Calculations on cubic cesium triiodogermanate (No. 221) with DFT (PBEsol) yield an arithmetic mean of the Voigt and Reuss shear moduli of 12.58 GPa, a modulus of elasticity (Hill average) of 31.55 GPa, an elastic stiffness constant C$_{11}$ of 49.83 GPa, an elastic stiffness constant C$_{12}$ of 7.12 GPa and an elastic stiffness constant C$_{44}$ of 8.70 GPa.
Calculations on cubic intermetallic PtFe (No. 221) with EAM (force field) (remark: not the ground state) yield an arithmetic mean of the Voigt and Reuss shear moduli of 66.65 GPa, a modulus of elasticity (Hill average) of 183.4 GPa, an elastic stiffness constant C$_{11}$ of 291.3 GPa, an elastic stiffness constant C$_{12}$ of 223.3 GPa, an elastic stiffness constant C$_{44}$ of 104.3 GPa and a ν$_{VRH}$ of 0.376. When PtFe (P4/mmm) is measured, the shear modulus is 90.5 GPa (293 K, electromagnetic acoustic resonance), the Young's modulus is 237.2 GPa (293 K, electromagnetic acoustic resonance) and the Poisson's ratio is 0.31 (293 K, electromagnetic acoustic resonance).
Calculations on diamond cubic elemental silicon (No. 227) with PW91 yield an arithmetic mean of the Voigt and Reuss shear moduli of 63.00 GPa, a modulus of elasticity (Hill average) of 152.9 GPa, an energy with respect to the hexagonal diamond structure of -11.69 meV atom⁻¹, a ν$_{VRH}$ of 0.213 and an empirically estimated Vickers hardness of 9.513 GPa. Experimentally, Si (Fd-3m) has a shear modulus of 66.2 GPa, a Young's modulus of 160 GPa (roughly), a Poisson's ratio of 0.279 and a Knoop hardness of 1150 kgf/mm², or 11.28 GPa (diamond, 300 K).
Calculations on ordered Ba0.5Sr0.5HfO3 (Fm-3m) with MACE-MPA-0 (machine-learned potential) yield an arithmetic mean of the Voigt and Reuss shear moduli of 98.65 GPa, a modulus of elasticity (Hill average) of 246.1 GPa, a ν$_{VRH}$ of 0.247, an isotropic aggregate V$_{P}$ of 6.158 km/s, a v$_{t}$ (polycrystal) of 3.569 km/s and a θ$_{D}$^el of 483.2 K.
Calculations on CdZnS2 (P3m1) with DFT (PBEsol) yield an arithmetic mean of the Voigt and Reuss shear moduli of 23.18 GPa, a modulus of elasticity (Hill average) of 62.38 GPa, an elastic stiffness constant C$_{11}$ of 95.45 GPa, an elastic stiffness constant C$_{12}$ of 52.04 GPa and an elastic stiffness constant C$_{13}$ of 46.75 GPa.
Calculations on tetragonal PbCdPF (No. 129) (on the lattice of CaCdPF) with rVV10 yield an arithmetic mean of the Voigt and Reuss shear moduli of 31.46 GPa, a modulus of elasticity (Hill average) of 84.34 GPa, an elastic stiffness constant C$_{11}$ of 146.4 GPa, an elastic stiffness constant C$_{12}$ of 66.27 GPa and an elastic stiffness constant C$_{13}$ of 71.64 GPa.
With DFT (PBE), we obtain for monoclinic Y2O3 (C2/m) an arithmetic mean of the Voigt and Reuss shear moduli of 63.00 GPa, a modulus of elasticity (Hill average) of 164.7 GPa, a ΔE (vs. Ia$\bar{3}$ phase) of 48.14 meV atom⁻¹, a ν$_{VRH}$ of 0.307 and an isotropic aggregate V$_{P}$ of 6.496 km/s. When Y2O3 (Ia-3) is measured, the shear modulus is 66.3 GPa (single crystal, 295 K, Brillouin spectroscopy), the Young's modulus is 173 GPa, the Poisson's ratio is 0.295 (293 K) and the longitudinal speed of sound is 6.876 km/s (polycrystal, 99.99% dense, ultrasonic pulse-echo).
Calculations on tetragonal magnesium tin germanide (Mg$_{4}$SnGe) (No. 123) with DFT (PBE) yield an arithmetic mean of the Voigt and Reuss shear moduli of 31.27 GPa, a modulus of elasticity (Hill average) of 76.40 GPa, an elastic stiffness constant C$_{11}$ of 85.70 GPa, an elastic stiffness constant C$_{12}$ of 24.64 GPa, an elastic stiffness constant C$_{13}$ of 26.59 GPa and an elastic stiffness constant C$_{33}$ of 84.80 GPa.
With DFT-LDA, we obtain for trigonal indium aluminum antimonide (InAlSb$_{2}$) (No. 156) an arithmetic mean of the Voigt and Reuss shear moduli of 26.68 GPa, a modulus of elasticity (Hill average) of 68.39 GPa, an elastic stiffness constant C$_{11}$ of 92.51 GPa, an elastic stiffness constant C$_{12}$ of 34.63 GPa and an elastic stiffness constant C$_{13}$ of 29.31 GPa.
With SevenNet-0 (machine-learned potential), we obtain for rhombohedral lithium silver fluoride (LiAgF$_{2}$) (No. 166) an arithmetic mean of the Voigt and Reuss shear moduli of 10.39 GPa, a modulus of elasticity (Hill average) of 29.01 GPa, an elastic stiffness constant C$_{11}$ of 63.39 GPa, an elastic stiffness constant C$_{12}$ of 22.48 GPa, an elastic stiffness constant C$_{13}$ of 26.68 GPa and an elastic stiffness constant C$_{33}$ of 183.8 GPa.
With PET-MAD-S 1.6 (machine-learned potential), we obtain for tetragonal sodium copper bromide (NaCuBr$_{2}$) (No. 123) an arithmetic mean of the Voigt and Reuss shear moduli of 13.98 GPa, a modulus of elasticity (Hill average) of 37.11 GPa, an elastic stiffness constant C$_{11}$ of 54.22 GPa, an elastic stiffness constant C$_{12}$ of 31.36 GPa, an elastic stiffness constant C$_{13}$ of 23.44 GPa and an elastic stiffness constant C$_{33}$ of 58.32 GPa.
With PBE+D3(BJ), we obtain for hexagonal InGaSeTe (No. 187) an arithmetic mean of the Voigt and Reuss shear moduli of 14.65 GPa, a modulus of elasticity (Hill average) of 37.29 GPa, an elastic stiffness constant C$_{11}$ of 63.21 GPa, an elastic stiffness constant C$_{12}$ of 19.02 GPa, an elastic stiffness constant C$_{13}$ of 13.38 GPa and an elastic stiffness constant C$_{33}$ of 37.67 GPa.
With GFN1-xTB (tight binding), we obtain for GaP (P63/mmc) (at 1.5 GPa) an arithmetic mean of the Voigt and Reuss shear moduli of 15.84 GPa, a modulus of elasticity (Hill average) of 41.99 GPa, an elastic stiffness constant C$_{11}$ of 169.1 GPa, an elastic stiffness constant C$_{12}$ of 96.93 GPa, an elastic stiffness constant C$_{13}$ of 5.89 GPa and an elastic stiffness constant C$_{33}$ of 17.36 GPa. In experiments on GaP (F-43m) at ambient pressure, the shear modulus is 56.5 GPa and the Young's modulus is 139 GPa (polycrystal, 298 K).
Calculations on trigonal hafnium tungsten nitride (HfWN$_{2}$) (No. 156) with PET-OMat-S (machine-learned potential) yield an arithmetic mean of the Voigt and Reuss shear moduli of 34.92 GPa, a modulus of elasticity (Hill average) of 99.20 GPa, an elastic stiffness constant C$_{11}$ of 228.4 GPa, an elastic stiffness constant C$_{12}$ of 159.3 GPa, an elastic stiffness constant C$_{13}$ of 199.8 GPa and an elastic stiffness constant C$_{33}$ of 416.0 GPa.
With PET-MAD-S 1.6 (machine-learned potential), we obtain for SnSi4C5 (I-4) an arithmetic mean of the Voigt and Reuss shear moduli of 158.9 GPa, a modulus of elasticity (Hill average) of 374.4 GPa, an elastic stiffness constant C$_{11}$ of 372.7 GPa, an elastic stiffness constant C$_{12}$ of 85.37 GPa, an elastic stiffness constant C$_{13}$ of 122.4 GPa and an elastic stiffness constant C$_{33}$ of 337.3 GPa.
With MACE-MPA-0 (machine-learned potential), we obtain for orthorhombic intermetallic Ag$_{5}$CuSn$_{2}$ (No. 25) an arithmetic mean of the Voigt and Reuss shear moduli of 17.93 GPa and a modulus of elasticity (Hill average) of 49.45 GPa.
Calculations on trigonal niobium vanadium carbide (NbVC) (No. 156) with PET-OMat-S (machine-learned potential) yield an arithmetic mean of the Voigt and Reuss shear moduli of 75.40 GPa, a modulus of elasticity (Hill average) of 201.7 GPa, an elastic stiffness constant C$_{11}$ of 375.8 GPa, an elastic stiffness constant C$_{12}$ of 122.6 GPa, an elastic stiffness constant C$_{13}$ of 127.2 GPa and an elastic stiffness constant C$_{33}$ of 358.8 GPa.
Calculations on trigonal HgCu$_{7}$S$_{6}$Te$_{2}$ (No. 156) with SevenNet-0 (machine-learned potential) yield an arithmetic mean of the Voigt and Reuss shear moduli of 9.15 GPa, a modulus of elasticity (Hill average) of 26.35 GPa, an elastic stiffness constant C$_{11}$ of 79.65 GPa, an elastic stiffness constant C$_{12}$ of 68.18 GPa, an elastic stiffness constant C$_{13}$ of 62.08 GPa and an elastic stiffness constant C$_{33}$ of 109.0 GPa.
With PET-OMat-S (machine-learned potential), we obtain for CoSi (P213) (on the lattice of RhSi) an arithmetic mean of the Voigt and Reuss shear moduli of 48.76 GPa, a modulus of elasticity (Hill average) of 100.6 GPa, an elastic stiffness constant C$_{11}$ of 72.77 GPa, an elastic stiffness constant C$_{12}$ of 17.26 GPa, an elastic stiffness constant C$_{44}$ of 71.09 GPa and a ν$_{VRH}$ of 0.031. In the lab, unstrained CoSi (P213) shows a C11 of 345.3 GPa (single crystal, 300 K), a C12 of 133.2 GPa (single crystal, 6.5 K, sound velocities) and a C44 of 115.9 GPa (single crystal, 300 K).
Calculations on tetragonal barium lead tin oxide (BaPbSn$_{2}$O$_{6}$) (No. 123) with DFT (PBEsol) yield an arithmetic mean of the Voigt and Reuss shear moduli of 89.86 GPa, a modulus of elasticity (Hill average) of 226.2 GPa, an elastic stiffness constant C$_{11}$ of 282.2 GPa, an elastic stiffness constant C$_{12}$ of 94.74 GPa and an elastic stiffness constant C$_{13}$ of 90.80 GPa.
Calculations on monoclinic nickel telluride (Ni$_{5}$Te$_{8}$) (No. 12) with PET-OMat-S (machine-learned potential) yield an arithmetic mean of the Voigt and Reuss shear moduli of 30.17 GPa and a modulus of elasticity (Hill average) of 78.24 GPa.
Calculations on cubic Cu$_{2}$O (red copper oxide) (No. 224) with PET-MAD-S 1.6 (machine-learned potential) yield an arithmetic mean of the Voigt and Reuss shear moduli of 9.36 GPa, a modulus of elasticity (Hill average) of 27.42 GPa, an elastic stiffness constant C$_{11}$ of 145.8 GPa, an elastic stiffness constant C$_{12}$ of 119.0 GPa, an elastic stiffness constant C$_{44}$ of 7.35 GPa and a ν$_{VRH}$ of 0.464. Experimentally, it has a shear modulus of 10.3 GPa (single crystal, ultrasonic), a Young's modulus of 30.12 GPa (cuprite), a C11 of 126.1 GPa (cuprite, 293 K), a C12 of 105 GPa (cuprite, simple cubic, quoted earlier experiment), a C44 of 13.6 GPa (cuprite, 293 K) and a Poisson's ratio of 0.454 (single crystal, ultrasonic).
Calculations on In2Ga2AlSb5 (Imm2) with SevenNet-l3i5 (machine-learned potential) yield an arithmetic mean of the Voigt and Reuss shear moduli of 15.64 GPa, a modulus of elasticity (Hill average) of 40.67 GPa, a ν$_{VRH}$ of 0.300, an empirically estimated Vickers hardness of 2.362 GPa, an isotropic aggregate V$_{P}$ of 3.262 km/s and a v$_{t}$ (polycrystal) of 1.743 km/s.
With PET-MAD-S 1.6 (machine-learned potential), we obtain for GaAl2H9 (P-3m1) an arithmetic mean of the Voigt and Reuss shear moduli of 44.56 GPa, a modulus of elasticity (Hill average) of 107.3 GPa, an elastic stiffness constant C$_{11}$ of 116.5 GPa, an elastic stiffness constant C$_{12}$ of 26.61 GPa, an elastic stiffness constant C$_{13}$ of 38.47 GPa and an elastic stiffness constant C$_{33}$ of 104.7 GPa.